Crystal; Space group; Case; Theory; Remark; Result; experiment
CuAuZnGeSe4; I-4; -; BEEF-vdW; -; energy of formation -0.27 eV per atom; -
AgBa2Br6Na; R3, #146; 0.5 GPa; GGA-PBEsol; -; static permittivity 7.5; -
TiPd3Si8; Pm-3m; on the lattice of NiPd3Si8; GGA-PBEsol; -; density of states within about 0.4 eV of the Fermi level 0.403 states/eV per atom; -
Pb4SnTe5; R-3m, #166; biaxial ε_∥ = -3%, (0001) plane; rev-vdW-DF2; -; volume 34.3 Å³ per atom; -
CoLu2MgO6; R-3, #148; -; r²SCAN+rVV10; -; net moment 0.10 μB per atom; -
Ga2Al2N3Sb; Cmm2; -; r²SCAN; -; elastic Debye temperature 439.6 K; -
GaAl3N4; C2/m; -0.5% biaxial strain in the (001) plane; WC; -; calculated smallest direct gap 3.589 eV; GaAl3N4 (alloy, P63mc): band gap 5.2 eV (film, doped, 295 K, photoluminescence)
HfPtSi; P-62m, #189; -; GGA-PBEsol; -; "shear modulus (Hill average) 91.39 GPa; Young's modulus (Hill average) 238.8 GPa; energy relative to the Pnma structure 59.14 meV/atom; Poisson's ratio (Hill average) 0.306; longitudinal speed of sound in a polycrystal 4.827 km/s; transverse speed of sound in a polycrystal 2.551 km/s"; -
AlCaOSc2; P4/mmm, #123; -; r²SCAN; -; calculated band gap 0.00 eV; -
ordered Sn0.5Ge0.2Si0.3; Imm2, #44; (100)-plane biaxial strain: -2.4%, cell clamped out of plane; r²SCAN; -; "mean distance to the nearest neighbour 2.540 Å; shortest distance from Si to its first shell of neighbours 2.413 Å; longest distance from Si to its first shell of neighbours 2.574 Å"; -
AgCuPt2; Pmmm, #47; -; SevenNet-0 (machine-learned potential); -; volume 15.5 Å³ per atom; -
AlAtSe; C2/m, #12; -; HISS; -; calculated band gap 2.30 eV; -
GaO4Ta; Cmmm, #65; under uniaxial strain of +1% in the [100] direction; GGA-PBEsol; -; volume 11.0 Å³ per atom; -
InAsSnS; R3m; -; r²SCAN; -; energy of formation -0.28 eV per atom; -
WSe2; P42/mnm; -; HSE06; -; "density of states within about 0.4 eV of the Fermi level 0.475 states/eV per atom; highest zone-centre vibration of the computed cell 302.9 cm⁻¹"; -
NbPt; Pmma, #51; -; LDA; -; "density of states within about 0.2 eV of the Fermi level 0.818 states/eV per atom; mean Fermi velocity 4.331 10⁵ m/s"; -
Mo2Rh3RuSi2; I4mm, #107; -; GGA-PBEsol; -; density of states within about 0.2 eV of the Fermi level 0.483 states/eV per atom; -
BrCa4ClH6; C2/m, #12; biaxial ε_∥ = +1.5%, (010) plane; r²SCAN; -; "lowest optical phonon at the zone centre (negative if imaginary) 92.19 cm⁻¹; mean electronic relative permittivity 4.219; long-wavelength refractive index (mean over directions) 2.054"; -
Ca3PdAg2; P4/mmm; -; TM; doubtful; density of states within about 0.2 eV of the Fermi level 0.516 states/eV per atom; -
quartz-type GeO2; -; biaxial ε_∥ = +1.5%, (0001) plane; GGA-PBEsol; -; volume 14.0 Å³ per atom; unstrained GeO2 (P3221): volume 13.53 Å³/atom (diffraction)
BrCl2HRb4; P2/m, #10; -; evGW@r²SCAN; -; calculated smallest direct gap 7.171 eV; -
AgInMgSn; P3m1, #156; -; r²SCAN+SOC; -; energy of formation -0.02 eV per atom; -
Au2BaO2; I4_1/amd, #141; -; PBEsol+U; -; volume 18.5 Å³ per atom; -
BiIn2Sb; I-42d, #122; -; GGA-PBEsol; without LO-TO splitting; top optical phonon 169 cm⁻¹; -